Formula, Symmetry, System, Theory, Remark, V/N [Å3/atom], expt.
AgAlSeTe, "Cc, #9", -, DFT-LDA, -, 26, -
arsenic trisulfide, "Pnma, #62", -, PET-OMAD-S+D3(BJ) (machine-learned potential), -, 19, As2S3 (P21/c): volume = 23.14 Å³/atom (diffraction)
CsClF6, "R-3m, #166", uniaxially strained by +1% along [11-20], r2SCAN meta-GGA, doubtful: two programs disagree under PBEsol, 18, -
Ta5Pt, C2/m, -0.75% biaxial strain in the (100) plane, optB88-vdW, -, 18, -